{"compound": "F₆HgPb", "space_group": "R3̄, #148", "method": "PET-MAD-S 1.6 (machine-learned potential)", "remark": "without LO-TO splitting", "highest zone-center phonon [cm-1]": 520}
{"compound": "MgPb₃Se₂Te₂", "space_group": "R3m, #160", "method": "HSE06", "remark": "without LO-TO splitting", "highest zone-center phonon [cm-1]": 214}
{"compound": "AlBr₂", "space_group": "C2/m, #12", "system": "in the unit cell of GaBr₂", "method": "LDA", "remark": "doubtful: it relaxed to a cell whose proportions differ from the given one's by over 8%; without LO-TO splitting", "highest zone-center phonon [cm-1]": 474}
{"compound": "ordered In₀.₅Ga₀.₅P₀.₂₅Sb₀.₂₅As₀.₅", "space_group": "Pm, #6", "system": "in the unit cell of In₂Al₂PSbAs₂", "method": "PBEsol", "remark": "without LO-TO splitting", "highest zone-center phonon [cm-1]": 310}
{"compound": "AgAu₃", "space_group": "Pmm2, #25", "system": "at a pressure of 1.5 GPa", "method": "r²SCAN", "remark": "without LO-TO splitting", "highest zone-center phonon [cm-1]": 154}
{"compound": "Cs₂HgSe", "space_group": "Fm3̄m, #225", "method": "PBEsol", "remark": "without LO-TO splitting", "highest zone-center phonon [cm-1]": 80}
{"compound": "Sn2GeSi", "space_group": "Pmm2", "method": "GFN1-xTB (tight binding)", "remark": "without LO-TO splitting", "highest zone-center phonon [cm-1]": 345}
{"compound": "Al₂Fe₃Ga", "space_group": "P4/mmm, #123", "system": "-1.2% isotropic strain within the (001) plane", "method": "PET-OMat-S (machine-learned potential)", "remark": "without LO-TO splitting", "highest zone-center phonon [cm-1]": 334}
{"compound": "TaAs", "space_group": "I41md", "system": "+1.5% uniaxial strain along [001]", "experiment": "TaAs (I41md): highest zone-centre phonon 261 cm⁻¹ (at room temperature, by polarised Raman scattering, on a single crystal)", "method": "r²SCAN", "remark": "without LO-TO splitting", "highest zone-center phonon [cm-1]": 254}
{"compound": "NiPdSnZr", "space_group": "F4̄3m, #216", "method": "HSEsol", "remark": "without LO-TO splitting", "highest zone-center phonon [cm-1]": 185}
{"compound": "NbPt", "space_group": "Amm2", "method": "PBEsol", "remark": "without LO-TO splitting", "highest zone-center phonon [cm-1]": 223}
{"compound": "GaNV₂", "space_group": "R3̄m, #166", "method": "PET-OMat-S (machine-learned potential)", "remark": "without LO-TO splitting", "highest zone-center phonon [cm-1]": 616}
{"compound": "HKSe", "space_group": "I4mm, #107", "method": "rev-vdW-DF2", "remark": "without LO-TO splitting", "highest zone-center phonon [cm-1]": 2318}
{"compound": "AsGaNa", "space_group": "C2/m, #12", "system": "-1% isotropic strain within the (001) plane", "method": "B3LYP", "remark": "without LO-TO splitting", "highest zone-center phonon [cm-1]": 263}
{"compound": "As₄BeGe₂Zn", "space_group": "I4̄, #82", "system": "under uniaxial strain of -1% in the [110] direction", "method": "SevenNet-l3i5+D3(BJ) (machine-learned potential)", "remark": "without LO-TO splitting", "highest zone-center phonon [cm-1]": 521}
{"compound": "AuCo₂Fe₂Ti", "space_group": "Imm2, #44", "system": "-1% isotropic strain within the (001) plane", "method": "CHGNet 0.3.0 (machine-learned potential)", "remark": "without LO-TO splitting", "highest zone-center phonon [cm-1]": 251}
{"compound": "Nb8Ag", "space_group": "I4/mmm", "system": "-0.5% biaxial strain in the (001) plane", "method": "r²SCAN", "remark": "without LO-TO splitting", "highest zone-center phonon [cm-1]": 228}
{"compound": "Cu3AsSe4", "space_group": "I-42m", "system": "+1.6% uniaxial strain along [001]", "method": "PBEsol", "remark": "without LO-TO splitting", "highest zone-center phonon [cm-1]": 223}
{"compound": "IrPbRhTi", "space_group": "I4̄m2, #119", "method": "PET-OMat-S (machine-learned potential)", "remark": "without LO-TO splitting", "highest zone-center phonon [cm-1]": 207}
{"compound": "AlP", "space_group": "P4₂/mnm, #136", "system": "+3% isotropic strain within the (100) plane", "method": "LDA", "remark": "without LO-TO splitting", "highest zone-center phonon [cm-1]": 442}
{"compound": "TiPtS2Se2", "space_group": "Cm", "method": "PET-MAD-S 1.6+D3(BJ) (machine-learned potential)", "remark": "without LO-TO splitting", "highest zone-center phonon [cm-1]": 400}
{"compound": "BrGeSr", "space_group": "R3̄m, #166", "method": "r²SCAN", "remark": "without LO-TO splitting", "highest zone-center phonon [cm-1]": 207}
{"compound": "In₂SbSn", "space_group": "R3m, #160", "method": "MACE-MPA-0 (machine-learned potential)", "remark": "without LO-TO splitting", "highest zone-center phonon [cm-1]": 109}
{"compound": "ZnAsP", "space_group": "I212121", "method": "r²SCAN", "remark": "without LO-TO splitting", "highest zone-center phonon [cm-1]": 385}
{"compound": "CdCs₂H₄", "space_group": "I4/mmm, #139", "method": "PET-MAD-S 1.6+D3(BJ) (machine-learned potential)", "remark": "without LO-TO splitting", "highest zone-center phonon [cm-1]": 1089}
{"compound": "Ta8AlGaGe2", "space_group": "P422", "system": "-2.4% biaxial strain in the (001) plane", "method": "r²SCAN", "remark": "without LO-TO splitting", "highest zone-center phonon [cm-1]": 418}
{"compound": "BaPdIn", "space_group": "P-6m2", "method": "HSE06", "remark": "without LO-TO splitting", "highest zone-center phonon [cm-1]": 144}
{"compound": "IrNiSnTi", "space_group": "I4̄m2, #119", "system": "in the unit cell of TiIrRhSn", "method": "SevenNet-0 (machine-learned potential)", "remark": "without LO-TO splitting", "highest zone-center phonon [cm-1]": 176}
{"compound": "BeHg₃SeTe₃", "space_group": "Pmm2, #25", "method": "PET-OMAD-S (machine-learned potential)", "remark": "without LO-TO splitting", "highest zone-center phonon [cm-1]": 444}
{"compound": "BiO₆SbSr", "space_group": "P312, #149", "method": "PBEsol", "remark": "without LO-TO splitting", "highest zone-center phonon [cm-1]": 618}
{"compound": "Mo₃Sb₂Ta₃", "space_group": "R32, #155", "method": "PBEsol", "remark": "without LO-TO splitting", "highest zone-center phonon [cm-1]": 244}
{"compound": "AgCaClSe", "space_group": "R3̄m, #166", "method": "HSE06+D3", "remark": "without LO-TO splitting", "highest zone-center phonon [cm-1]": 259}